According to HSE06, Zn4SSe3 [P3m1] (at 6 GPa) has a cell parameter a of 3.872 Å, a cell parameter along the c axis of 12.74 Å, a density of 5.326 g/cc, an average nearest-neighbor distance of 2.360 Å, a minimum distance from Se to its nearest neighbors of 2.390 Å and a longest Se bond length in the first coordination shell of 2.413 Å.

At the r2SCAN level, C1 Ge2 Sn1 [R3m] (at 6 GPa) shows a cell parameter a of 3.707 Å, a cell parameter along the c axis of 18.43 Å, a density of 6.267 g/cc, an average nearest-neighbor distance of 2.130 Å, a minimum distance from Sn to its nearest neighbors of 2.242 Å and a longest Sn bond length in the first coordination shell of 2.242 Å.

According to PBEsol, Nb1 Se4 Zr1 [I-4m2] (-1.5% uniaxial strain along [001]) has a cell parameter a of 5.181 Å, a cell parameter along the c axis of 9.995 Å, a density of 6.189 g/cc, an average nearest-neighbor distance of 2.594 Å, a minimum distance from Nb to its nearest neighbors of 2.596 Å and a longest Nb bond length in the first coordination shell of 2.606 Å.

According to HSE06, Ge1 Pb1 Si4 [Cm] has a cell parameter a of 13.33 Å, a length of lattice vector b of 4.023 Å, a cell parameter along the c axis of 5.726 Å, a density of 4.691 g/cc, an average nearest-neighbor distance of 2.403 Å and an avg. distance from Pb to its 4 NNs of 2.645 Å.

According to r2SCAN, Al2 Ga1 In2 N5 [R3m] (-1% uniaxial strain along [1-100]) has a cell parameter a of 3.254 Å, a cell parameter along the c axis of 40.75 Å, a density of 5.604 g/cc, an average nearest-neighbor distance of 1.945 Å, a minimum distance from Ga to its nearest neighbors of 1.950 Å and a longest Ga bond length in the first coordination shell of 1.992 Å.

According to r2SCAN, Cd1 Te4 Zn3 [R3m] has a cell parameter a of 4.393 Å, a cell parameter along the c axis of 43.33 Å, a density of 5.635 g/cc and an average nearest-neighbor distance of 2.666 Å.

According to r2SCAN, Ca4 Cd1 Se6 Sr1 [C2/m] (-1.2% biaxial strain in the (010) plane) has a cell parameter a of 7.183 Å, a length of lattice vector b of 12.81 Å, a cell parameter along the c axis of 7.179 Å, a density of 4.435 g/cc, an average nearest-neighbor distance of 2.895 Å and a minimum distance from Se to its nearest neighbors of 2.779 Å.

According to r2SCAN, Ge2 Hf1 O8 Ti1 [I-4] (at 8 GPa) has a cell parameter a of 4.737 Å, a cell parameter along the c axis of 10.24 Å, a density of 7.221 g/cc, an average nearest-neighbor distance of 1.808 Å, a minimum distance from Hf to its nearest neighbors of 2.081 Å and a longest Hf bond length in the first coordination shell of 2.228 Å.

According to r2SCAN, Si1 Ti1 Zr1 [I4/mmm] (-1.2% biaxial strain in the (001) plane) has a cell parameter a of 3.733 Å, a cell parameter along the c axis of 14.85 Å, a density of 5.366 g/cc, an average nearest-neighbor distance of 2.688 Å, a minimum distance from Zr to its nearest neighbors of 2.739 Å and a longest Zr bond length in the first coordination shell of 2.834 Å.

At the r2SCAN+D3(BJ) level, SnWMoS6 [Cm] (-1% uniaxial strain along [010]) shows a cell parameter a of 15.82 Å, a length of lattice vector b of 3.259 Å, a cell parameter along the c axis of 7.215 Å, a density of 5.583 g/cc, an average nearest-neighbor distance of 2.431 Å and a minimum distance from S to its nearest neighbors of 2.357 Å.

As measured, Nb3Ga (Pm-3n) has a = 5.176 Å (A15). At the r2SCAN level, A15 Nb₃Ga shows a cell parameter a of 5.164 Å, a density of 8.405 g/cc and an average nearest-neighbor distance of 2.658 Å.

Experimentally, unstrained BaRuO3 (9R, R-3m) has a = 5.75, c = 21.6 Å (ceramic). According to r2SCAN, 9R-BaRuO3 [R-3m] (-1.2% uniaxial strain along [11-20]) has a cell parameter a of 5.754 Å, a cell parameter along the c axis of 21.60 Å, a density of 6.970 g/cc, an average nearest-neighbor distance of 2.158 Å, a minimum distance from Ru to its nearest neighbors of 1.968 Å and a longest Ru bond length in the first coordination shell of 2.005 Å.

At the PBEsol level, Al1 Mg1 Y1 Zn1 [F-43m] (at 1.5 GPa) shows a cell parameter a of 6.776 Å, a density of 4.388 g/cc, an average nearest-neighbor distance of 2.934 Å and a mean distance between the yttrium site and the 8 closest atoms of 2.934 Å.

According to r2SCAN, Ag2 Ba1 Si2 [I4/mmm] (+2% biaxial strain in the (110) plane) has a cell parameter a of 4.586 Å, a cell parameter along the c axis of 10.63 Å, a density of 6.084 g/cc, an average nearest-neighbor distance of 2.724 Å, a minimum distance from Si to its nearest neighbors of 2.389 Å and a longest Si bond length in the first coordination shell of 2.720 Å.

According to PBEsol, Ag2 Hg1 Se1 Si1 Te3 [Cm] has a cell parameter a of 8.745 Å, a length of lattice vector b of 8.754 Å, a cell parameter along the c axis of 7.425 Å, a density of 6.484 g/cc, an average nearest-neighbor distance of 2.524 Å and an interaxial angle β in the conventional cell of 125.3 degrees.

At the r2SCAN level, Ga2PSb [Pmn21] shows a cell parameter a of 4.080 Å, a length of lattice vector b of 7.085 Å, a cell parameter along the c axis of 6.701 Å, a density of 5.009 g/cc and an average nearest-neighbor distance of 2.430 Å.

According to r2SCAN, AlBNP [P3m1] (at 5 GPa) has a cell parameter a of 3.130 Å, a cell parameter along the c axis of 5.257 Å, a density of 3.083 g/cc, an average nearest-neighbor distance of 1.759 Å, a minimum distance from P to its nearest neighbors of 1.956 Å and a longest P bond length in the first coordination shell of 1.956 Å.

According to r2SCAN, Br2 Cd1 Cl1 Rb1 [P2₁/m] (+0.75% biaxial strain in the (001) plane) has a cell parameter a of 8.737 Å, a length of lattice vector b of 4.297 Å, a cell parameter along the c axis of 8.913 Å, a density of 3.973 g/cc, an average nearest-neighbor distance of 2.754 Å and a minimum distance from Br to its nearest neighbors of 2.773 Å.

According to r2SCAN, Sn2SeS3 [R-3m] has a cell parameter a of 7.525 Å, a cell parameter along the c axis of 18.03 Å, a density of 4.649 g/cc, an average nearest-neighbor distance of 2.604 Å, a minimum distance from Sn to its nearest neighbors of 2.584 Å and a longest Sn bond length in the first coordination shell of 2.699 Å.

According to r2SCAN+D3(BJ), AgHSe [Aem2] (+2% biaxial strain in the (100) plane) has a cell parameter a of 6.640 Å, a length of lattice vector b of 6.069 Å, a cell parameter along the c axis of 6.078 Å, a density of 5.094 g/cc, an average nearest-neighbor distance of 1.816 Å and a minimum distance from H to its nearest neighbors of 1.471 Å.

At the r2SCAN level, C1 Ge1 Y3 [Pm-3m] shows a cell parameter a of 4.810 Å, a density of 5.243 g/cc, an average nearest-neighbor distance of 2.604 Å and an avg. distance from Ge to its 12 NNs of 3.401 Å.

At the r2SCAN level, Ge1 Si6 Sn1 [P-42m] (-1.2% biaxial strain in the (001) plane) shows a cell parameter a of 5.537 Å, a cell parameter along the c axis of 5.661 Å, a density of 3.443 g/cc, an average nearest-neighbor distance of 2.393 Å, a minimum distance from Ge to its nearest neighbors of 2.409 Å and a longest Ge bond length in the first coordination shell of 2.409 Å.

According to PBEsol, Ag2 In1 Sn1 [Amm2] has a cell parameter a of 4.524 Å, a length of lattice vector b of 3.534 Å, a cell parameter along the c axis of 10.44 Å, a density of 8.939 g/cc and an average nearest-neighbor distance of 2.822 Å.

In the lab, KHS (rhombohedral, R-3m) shows a density of 1.69 g/cm³ (directly measured, not from X-rays). According to HSE06, potassium bisulfide [Cmcm] has a cell parameter a of 4.740 Å, a length of lattice vector b of 7.038 Å, a cell parameter along the c axis of 8.381 Å, a density of 1.715 g/cc and an average nearest-neighbor distance of 1.956 Å.

At the r2SCAN level, Al3 B1 N2 P2 [P3m1] shows a cell parameter a of 3.299 Å, a cell parameter along the c axis of 11.14 Å, a density of 2.874 g/cc and an average nearest-neighbor distance of 1.898 Å.

According to r2SCAN, Ir6Zn3ZrAl2 [Immm] (-0.75% biaxial strain in the (100) plane) has a cell parameter a of 4.345 Å, a length of lattice vector b of 6.065 Å, a cell parameter along the c axis of 12.79 Å, a density of 14.73 g/cc, an average nearest-neighbor distance of 2.586 Å and a minimum distance from Zr to its nearest neighbors of 2.704 Å.

At the HSE06 level, Co4 Ge3 Si1 V4 [P-43m] (at 4 GPa) shows a cell parameter a of 5.383 Å, a density of 7.297 g/cc, an average nearest-neighbor distance of 2.322 Å, a minimum distance from Ge to its nearest neighbors of 2.341 Å, a longest Ge bond length in the first coordination shell of 2.341 Å and a ΔV/V_0 of -1.831 %.

According to PBEsol, Br1 Ca1 Cl5 Mg1 Tl2 [P1] (at 1 GPa) has a cell parameter a of 6.952 Å, a length of lattice vector b of 6.953 Å, a cell parameter along the c axis of 7.248 Å, a density of 4.690 g/cc, an average nearest-neighbor distance of 2.645 Å and a minimum distance from Ca to its nearest neighbors of 2.649 Å.

At the r2SCAN level, Ge2 Mo1 Si2 Ti1 [Amm2] (-1% uniaxial strain along [001]) shows a cell parameter a of 4.629 Å, a length of lattice vector b of 4.657 Å, a cell parameter along the c axis of 8.050 Å, a density of 6.608 g/cc, an average nearest-neighbor distance of 2.651 Å and a minimum distance from Si to its nearest neighbors of 2.631 Å.

At the r2SCAN level, Y4Au3Li [P4/mmm] (-2.4% biaxial strain in the (001) plane) shows a cell parameter a of 3.542 Å, a cell parameter along the c axis of 14.77 Å, a density of 8.546 g/cc, an average nearest-neighbor distance of 3.062 Å, a minimum distance from Li to its nearest neighbors of 3.214 Å and a longest Li bond length in the first coordination shell of 3.675 Å.

According to r2SCAN, K1 O2 Rb1 Tl2 [Cm] (-2.4% biaxial strain in the (010) plane) has a cell parameter a of 13.04 Å, a length of lattice vector b of 3.706 Å, a cell parameter along the c axis of 6.184 Å, a density of 6.557 g/cc, an average nearest-neighbor distance of 2.455 Å and a minimum distance from Rb to its nearest neighbors of 2.781 Å.

In the lab, SnO2 (Pbcn) shows a = 4.714, b = 5.727, c = 5.214 Å (powder, X-ray diffraction, on the paper's own axes). In the lab, unstrained SnO2 (phase not stated) shows a density of 6950 kg/m³ (tetragonal). At the r2SCAN level, scrutinyite-type tin(IV) oxide (+1.6% biaxial strain in the (001) plane) shows a cell parameter a of 4.808 Å, a length of lattice vector b of 5.835 Å, a cell parameter along the c axis of 5.170 Å, a density of 6.902 g/cc, an average nearest-neighbor distance of 2.050 Å and a minimum distance from O to its nearest neighbors of 2.050 Å.